First-principles data

Calculations on the Ir-Pt-Ni-Al compound IrPtNi2Al4 [I4mm, no. 107] with PBEsol yield a C33 of 219.8 GPa, a C44 of 115.8 GPa, a Poisson's ratio (Voigt–Reuss–Hill average) of 0.357, a longitudinal wave velocity of the polycrystalline aggregate of 5.301 km s⁻¹, an isotropic aggregate VS of 2.499 km s⁻¹ and a θD^el of 356.6 K.
With PBEsol, we obtain for the Cr-Al compound CrAl3 [I4/mmm, no. 139] (uniaxial [001] strain of -1%) (remark: not the ground state) a DOS within ~0.2 eV of EF of 0.500 states/eV per atom, a spin polarization near the Fermi level of 19.31 %, a maximum spin magnetic moment on a single atom of 2.074 μB, a MAE (positive for easy axis) of 0.008 meV atom⁻¹, a uniaxial magnetocrystalline anisotropy constant Ku (positive for easy axis) of 0.089 MJ/m³ and an orbital contribution to the magnetic moment of the most magnetic element of -0.006 μB.
Calculations on IrNi2Si4 (iridium nickel silicide) [R-3m, no. 166] with vdW-DF-cx yield a DOS within ~0.2 eV of EF of 0.306 states/eV per atom.
With HLE16, we obtain for In3Ga3P2Sb3As [P1, no. 1] (remark: doubtful: the gap is so narrow that the bands may be crossed or inverted) a calculated minimum direct band gap of 0.062 eV.
With PBEsol, we obtain for Ti2CoNiSi2 (titanium cobalt nickel silicide) [R3m, no. 160] a DOS within ~0.2 eV of EF of 0.669 states/eV per atom.
With PBEsol, we obtain for the Ta-Fe compound Ta3Fe [Pm-3n, no. 223] a mean atomic volume of 15.8 Å³ per atom.
With HISS, we obtain for CsIrS2 (cesium iridium sulfide) [P63/mmc, no. 194] a calculated minimum direct band gap of 2.951 eV, a direction-averaged hole mass mh (harmonic mean) of 0.785 mₑ, a G_VRH of 47.57 GPa, an E_VRH of 119.5 GPa, a C11 of 183.4 GPa and a C12 of 60.27 GPa.
With DD-r²SCANH, we obtain for AgS2TaO7 [Cmcm, no. 63] a calculated Eg of 4.48 eV.
With PET-MAD-S 1.6 (machine-learned potential), we obtain for TaTiNb4Ge4 (tantalum titanium niobium germanide) [P4/m, no. 83] a mean atomic volume of 16.5 Å³ per atom.
Calculations on Ca2LaTaO6 (calcium lanthanum tantalum oxide) [P21/c, no. 14] with r²SCAN yield a mean atomic volume of 14.0 Å³ per atom.
With PBEsol, we obtain for the Ti-Rh-Al compound Ti3Rh5Al4 [Pmm2, no. 25] a calculated Eg of 0.00 eV.
With HSE06, we obtain for Ge (germanium) [P43212, no. 96] (-0.5% (001) biaxial strain) a calculated Eg of 1.04 eV.
Calculations on SrAl2O4 (strontium aluminate) [P21/m, no. 11] with PBEsol yield a mean atomic volume of 11.1 Å³ per atom. When SrAl2O4 (P21) is measured, the volume is 13.71 Å³/atom (diffraction).
With vdW-DF-cx, we obtain for the Ag-Cu compound Ag7Cu [P4/mmm, no. 123] (-1% (110) biaxial strain) a DOS within ~0.2 eV of EF of 0.276 states/eV per atom.
With PBEsol, we obtain for the La-Pt-Al compound LaPtAl [C2/m, no. 12] (fixed LaNiAl cell) a θD^el of 216.7 K.
With HSE12s, we obtain for Ba3SrFe2Se9 [P3m1] (at 1.5 GPa) (remark: not the ground state) a calculated Eg of 0.00 eV.
Calculations on MnRhCoSi (manganese rhodium cobalt silicide) [F-43m, no. 216] (-3% (001) biaxial strain) with PBEsol (remark: doubtful) yield a mean in-plane normal stress in the tension-positive convention of -4.535 GPa.
With PBEsol, we obtain for Na3Nb2S11 (sodium niobium sulfide) [C2/c, no. 15] an avg. 1NN shell distance (Na site) of 3.341 angstrom.
With PET-OMat-S (machine-learned potential), we obtain for gamma′-tetracobalt nitride a mean atomic volume of 10.3 Å³ per atom.
With LDA, we obtain for C4H6N6S3 [C2/c, no. 15] a direction-averaged hole mass mh (harmonic mean) of 2.147 mₑ.
With r²SCAN-L, we obtain for TiV5Mo2 [I4/mmm] a calculated Eg of 0.00 eV.
Calculations on CI3F3Sn [C2/m] with LDA (remark: doubtful: it includes the strain energy of another functional's geometry) yield an E_form of -1.15 eV/atom.
With TASK, we obtain for Sr3NiO4 [Pm-3m] (on the lattice of Sr3PbO4) a magnetic moment per atom of 0.25 μB/atom.
With BEEF-vdW, we obtain for Sr2CoB2O6 [C2/m, no. 12] (+3% (001) biaxial strain) (remark: doubtful: the run may have ended in a false, metastable or unconverged electronic or spin state) a DOS within ~0.4 eV of EF of 0.303 states/eV per atom and a spin polarization near the Fermi level of -96.59 %.